DFT results

Sc3Rh2In3 (P-62m), (10-10) surface, 12.8 Å film | HSE06 hybrid DFT | computed band-gap energy: 0.00 eV
NiLaO3(11-20) (No. 167), t_film = 8.1 Å | AM05 | computed band-gap energy: 0.00 eV [measured: bulk NiLaO3 (R-3c): band gap = 0 eV (a metal, no gap)]
Ga2Zn2Au7(010) (No. 44), t_film = 12.4 Å | r2SCAN meta-GGA | computed band-gap energy: 0.00 eV
CuNi4CoW2 (No. 123) | BEEF-vdW | computed band-gap energy: 0.00 eV
AlPt2, (100)-oriented film, approx. thickness 11 Å, Au instead of the outermost Pt | HISS | computed band-gap energy: 0.00 eV
GaAlZn2Mg12 (No. 123) | HSE06 hybrid DFT | computed band-gap energy: 0.00 eV
NiCo2Ir(11-20) (No. 187), t_film = 3.9 Å | HSE06 hybrid DFT | computed band-gap energy: 0.00 eV
Ga4Ag5 (No. 139) | HSE06 hybrid DFT | computed band-gap energy: 0.00 eV
Fe5Sn (P-3m1), (10-10) surface, 3.5 Å film | HISS | computed band-gap energy: 0.00 eV
Al2Ni2Co, (001)-oriented film, about 7 Å thick, orientation given in the ordered crystal's axes, with copper in place of the outermost nickel | GGA-PBEsol | computed band-gap energy: 0.00 eV
Nb5Mo (P4/mmm), (110) surface, 9.2 Å film | SOGGA | computed band-gap energy: 0.00 eV
Ag3Pd2Mg4(10-10) (No. 164), t_film = 15.6 Å | GGA-PBEsol | computed band-gap energy: 0.00 eV